Computed values

DFT-PBE run on zirconium vanadium silicide (ZrV₃Si₄) (Pmm2) finished: computed band gap Eg = 0.00 eV
DFT-r2SCAN run on copper gallium aluminum oxide (Cu₂GaAlO₄) (P2/m) finished: computed band gap Eg = 1.58 eV; vs experimental value: CuAl0.5Ga0.5O2 (alloy, R-3m): band gap 2.84 eV (optical absorption)
HSEsol run on ZrSn2PtSe8 (C2/m) finished: computed band gap Eg = 0.67 eV
DFT-PBEsol run on Cu-Au-Ni-Ga compound CuAuNiGa (F4̄3m) finished: computed band gap Eg = 0.00 eV